First-principles data

[r²SCAN + SOC] L12 Ni3Co in Pm-3m: spin magnetisation = 1.13 T [expt.: Ni3Co (alloy, Fm-3m): saturation moment per atom = 0.9625 μB (magnetic induction)]